Na2Mg(CO3)2 (R-3, no. 148) / rev-vdW-DF2 / aggregate shear modulus: 38.9 GPa / E_iso: 98.8 GPa / Poisson coefficient ν in the isotropic approximation: 0.271 / C11: 176 GPa / C12: 47.2 GPa / C13: 31.7 GPa
CrCl2 (Pnnm, no. 58) / vdW-DF-cx / cell parameter a: 5.881 Å / lattice constant b: 6.547 Å / lattice parameter c: 3.388 Å [experiment: a = 6.621, b = 5.957, c = 3.48 Å (diffraction, on the paper's own axes)]
chalcopyrite ZnSnP2 / optB88-vdW / aggregate shear modulus: 38.3 GPa / E_iso: 96.1 GPa / Poisson coefficient ν in the isotropic approximation: 0.254 / C11: 98.4 GPa / C12: 48.1 GPa / C13: 48.0 GPa
sulvanite Cu3VS4 (P-43m, no. 215) / r2SCAN / formation energy: -0.7 eV per atom
Cs2KMnF6 (Fm-3m, no. 225) / optB88-vdW / cell parameter a: 9.037 Å [experiment: a = 9.067 Å (single crystal, single-crystal X-ray diffraction)]
inverse Heusler Fe2CoSi (F-43m) / revPBE+D3 / cell parameter a: 5.530 Å [experiment: a = 5.64 Å (polycrystal, 295 K, powder X-ray diffraction)]
CeTe3 (Cmcm) / BLYP (remark: it relaxed far from the starting structure) / spin magnetic moment of Ce: 0.78 μ_B
K2CuGa3Se6 (C2/c) / PBE / formation energy: -0.8 eV per atom
zinc-blende GaAs / r2SCAN-L / cell volume per atom: 23 Å³ per atom [experiment: volume 22.59 Å³/atom (diffraction)]
WOF4 (P-1, no. 2), lattice parameters and atomic positions from r2SCAN+rVV10 / diffusion Monte Carlo / cohesive energy (Ec): 5.06 eV per atom
orthorhombic As2O5 / rVV10 / cell parameter a: 4.739 Å / lattice constant b: 8.561 Å / lattice parameter c: 8.853 Å [experiment: a = 4.626, b = 8.449, c = 8.646 Å (diffraction, on the paper's own axes)]
CrB-type ScSi (Cmcm) / optB86b-vdW / cell parameter a: 3.972 Å / lattice constant b: 9.863 Å / lattice parameter c: 3.656 Å [experiment: a = 3.988, b = 9.882, c = 3.659 Å (powder, experimental cell quoted from ICSD 42946, on the paper's own axes)]